We ran r²SCAN on PdGa₇ (Fm3̄m, #225) and found that its volume per atom is 17 Å3/atom.

When B2NAs (P-4m2) (-1.6% uniaxial strain along [001]) is calculated with r²SCAN, the volume per atom is 9 Å3/atom.

We ran PBEsol on Au2Al2SSe3 (C2) and found that its volume per atom is 22 Å3/atom.

When Ga₂Al₂P₃Sb (Amm2, #38) is calculated with GFN1-xTB (tight binding), the volume per atom is 23 Å3/atom.

We ran r²SCAN on GaAl₄P₅ (I4̄, #82) ((001) biaxial strain, ε = -0.8%) and found that its volume per atom is 20 Å3/atom.

When HP3-SiS₂ (+0.75% axial strain in the [110] direction) is calculated with r²SCAN, the volume per atom is 22 Å3/atom. When unstrained SiS2 (I-42d) is measured, the volume is 21.34 Å³/atom (diffraction).

We ran revTPSS on Co3Al (Fm-3m) and found that its volume per atom is 11 Å3/atom.

When ZrRhNiZn (F4̄3m, #216) is calculated with r²SCAN, the volume per atom is 15 Å3/atom.